Calculated properties

Y3S4 in #139
functional: r2SCAN
r.m.s. velocity on the Fermi surface: 7.39 10⁵ m/s
plasma energy along the a direction: 4.04 eV
plasma energy along the b direction: 4.04 eV
unscreened plasma frequency along c: 3.01 eV

murdochite-type Ni6MnO8
functional: r2SCAN+U+rVV10
mean atomic volume: 9.6 Å3/atom
experiment: volume 9.60 Å³/atom (diffraction)

CO2 in P42/mnm
functional: r2SCAN
magnetic moment per atom: 0.00 Bohr magnetons per atom

Be2BAsSe2 in #36
functional: HSE06
mean atomic volume: 15.9 Å3/atom

Cs2LaGaTe4 in #12
functional: HSE06
computed bandgap energy: 1.81 eV

CaIn2Te3 in #164
functional: r2SCAN+rVV10
heat of formation: -0.87 eV/atom

ZrZn3 in Pm-3m, spin-orbit: if heavy
functional: r2SCAN with the coupling to phonons
Sommerfeld coefficient γ (r2SCAN, SOC-corrected where applicable): 9.90 mJ/(mol K²)

GeMoN4 in R3m, temperature: 300, grain: 20
functional: HSE06
lattice thermal conductivity along the most conductive direction at 300 K from the Boltzmann transport equation with HSE06: 114.79 W/mK
κL,avg (300 K, isotopically pure, BTE, HSE06): 122.41 W/mK
Γ_4ph/Γ_total of heat-carrying modes (300 K, BTE, HSE06): 1.3 %
phonon mean free path at 50% cumulative lattice thermal conductivity at 300 K (BTE, HSE06): 288.8 nm
κL along a at 300 K (HSE06, BTE): 93.47 W/mK
BTE-calculated LTC along the b axis at 300 K using HSE06: 93.47 W/mK

CaIr6Si4 in #187
functional: r2SCAN, quasi-harmonic to first order
average linear CTE at 300 K (r2SCAN): 6.9 ppm/°C
mean αL (r²SCAN, 300–1000 K): 7.5 ppm/°C
r2SCAN Grüneisen parameter γ at 300 K: 1.98
constant-volume thermal pressure coefficient at 300 K from the r2SCAN functional: 5.05 MPa/K

cubic CoO in #225
functional: r2SCAN
ρ_calc: 6.58 g/cc
cohesive energy per atom: 4.86 eV/atom
experiment: density 6.45 g/cm³ (halite, calculated from molar volume), cohesive energy 4.725 eV per atom (298.15 K, atomisation enthalpy at 298 K)

CaLa2Si2S2 in #166
functional: phonons alone in r2SCAN, at 300 K
conduction-electron mean free path at 300 K calculated with r2SCAN plus any correction for spin-orbit interaction: 9.8 nm
r2SCAN electron-phonon resistivity at 300 K, SOC-corrected where applicable: 30.68 micro-ohm cm

ScAlTeO6 in #149
functional: r2SCAN
ρ_calc: 5.04 g/cc
decomposition energy ΔEd (compound minus competing phases): 24 meV/atom
cohesive energy per atom: 5.51 eV/atom

alpha-Pb3O2(SO4), (001) facet
functional: r2SCAN
surface energy γ: 0.26 J m⁻²

Y4InAlSi4 in P4/m, (210) surface
functional: r2SCAN
surface energy γ: 1.06 J m⁻²

CuGaSiP2S in P31, (11-20) surface
functional: r2SCAN+rVV10
remark: may be polar
surface energy γ: 1.18 J m⁻²

(SF3)(BF4) in #195
functional: HSE06+D3
heat of formation: -2.30 eV/atom
experiment: (SF3)(BF4) (phase not stated): formation enthalpy -2025 kJ/mol (298 K)